Calculated properties

rubidium cesium magnesium bromide RbCsMgBr₄ (I4mm) by vdW-DF2 => mean atomic volume 38 Å³/atom
In₂GeTe₄ (C2/m) by LDA => mean atomic volume 29 Å³/atom
thallium bismuth sulfide TlBiS₂ (R3̄m) by AM05 => mean atomic volume 27 Å³/atom; vs measured: volume 26.59 Å³/atom (295 K, diffraction)
yttrium nickel copper silicide YNiCuSi₂ (I4̄m2) by PBEsol => mean atomic volume 15 Å³/atom
ordered In₀.₄Ga₀.₆N (I4̄m2) by r²SCAN+D3(BJ) => mean atomic volume 13 Å³/atom
ordered GaP₀.₂As₀.₈ (I4̄m2), (001)-plane biaxial strain: -0.8% by HSE06 => mean atomic volume 22 Å³/atom
MoW₂Ru₃Ni₆ intermetallic (C2/m) by PBEsol => mean atomic volume 12 Å³/atom
NiSiGe (Pmn21) by HSE06 => mean atomic volume 14 Å³/atom